First-principles data

scandium gallium nitride ScGa2N3 (space group Amm2), cell parameters taken from ScAl2N3 / HLE16 / effective mass of electrons: 0.23 m_e
La2GeI2 (space group R-3m), at 2 GPa / rev-vdW-DF2 / volumetric strain: -6.327 %
cesium lead zinc sulfide Cs2PbZn2S4 (space group C2/m), biaxial ε∥ = -0.8%, (001) plane / DFT-HSE06 / calculated electronic band gap: 2.4 eV
MoAl8 intermetallic (space group I4/mmm) / DFT-r2SCAN / lowest Γ-point phonon frequency excluding acoustic modes (imaginary reported as negative): 124.2 1/cm
Ir2Pt5Ge3Si5 (space group R3m) / DFT-PBEsol / enthalpy of formation: -0.1 eV/atom
Mn2Rh4NiPd intermetallic (space group Cmmm) / PET-OMat-S (machine-learned potential) / B0: 172 GPa
V4N (space group Pm-3m), +0.5% biaxial strain in the (110) plane / r2SCAN+rVV10 / calculated electronic band gap: 0.0 eV
Pb5SnS5Te (space group P3m1), biaxial ε∥ = -1.5%, (0001) plane / DFT-HSE06 / calculated minimum direct band gap: 0.896 eV
MgScGa6 intermetallic (space group P4/mmm) / DFT-r2SCAN / B0: 70 GPa
Y6MoO12 (space group R-3) / rMS-RPBEl (remark: doubtful: it includes the strain energy of another functional's geometry) / enthalpy of formation: -3.2 eV/atom
TiZrBi intermetallic (space group P4/nmm) / PBEsol+U / DOS near EF (about ±0.2 eV): 1.356 states/eV per atom
PbZnSSe (space group Cm) / DFT-r2SCAN / direction-averaged hole mass mh (harmonic mean): 0.373 m_e
C8H18As2O4 (space group C2/m), at 2 GPa / rVV10 / volume: 9 Å^3/atom
lead oxide PbO2 (space group Fm-3m), at 4.5 GPa / DFT-r2SCAN / volume: 12 Å^3/atom; vs experimental value: PbO2 (P42/mnm) at ambient pressure: volume 13.88 Å³/atom (diffraction)
WMoSe4 (space group P-6m2), P-6m2 order with 0% unlike pairs / r2SCAN+D3(BJ) / volume: 21 Å^3/atom
MnAl2TiO6 (space group R3), -1% biaxial strain in the (0001) plane / PBEsol+SOC (remark: not the ground state) / maximum atom-resolved spin moment: 4.339 Bohr magnetons / maximum on-site orbital magnetic moment (absolute value): 0.002 Bohr magnetons
lithium samarium sulfide LiSmS2 (space group R-3m) / DFT-PBEsol / ρ_calc: 4.515 g cm⁻³ / average distance from each atom to its closest neighbor: 2.726 Å / cell length a: 3.963 Å / c lattice constant: 17.96 Å / avg. NN distance at the Li site (6 neighbors): 2.717 Å
RuIr (space group P-3m1), -1% biaxial strain in the (0001) plane / vdW-DF / average Fermi velocity: 4.861 10⁵ m/s / strain-induced change in total energy: 4.766 meV/atom / mean in-plane stress (negative in compression): -5.686 GPa
LaGaAsBi (space group C2221) / DFT-PBEsol / enthalpy of formation: -0.7 eV/atom
NbAl6 intermetallic (space group C2/m), ε_[001] = +1.6%, uniaxial / TM / DOS near EF (about ±0.2 eV): 0.481 states/eV per atom
strontium hafnium antimonide SrHfSb2 (space group R-3m) / MACE-MPA-0 (machine-learned potential) (remark: without LO-TO splitting) / top zone-centre optical mode: 134 1/cm
titanium aluminum nitride Ti2AlN (space group P63/mmc), biaxial ε∥ = -0.75%, (11-20) plane / DFT-PBEsol / calculated electronic band gap: 0.0 eV; vs experimental value: unstrained Ti2AlN (MAX phase, P63/mmc): band gap 0 eV (a metal, no gap)
lithium cadmium nitride Li4CdN2 (space group C2/m) / MN15-L / onset of the high-absorption region (α ≥ 10/μm): 2.171 eV / R(589 nm): 29.35 % / index of refraction at 589 nm: 3.313 / extinction coefficient k at 589 nm: 0.395 / index of refraction at 193 nm: 1.369 / extinction coefficient k at 193 nm: 1.136
Mg2AgAlTe4 (space group I-42m) / DFT-PBEsol / volume: 32 Å^3/atom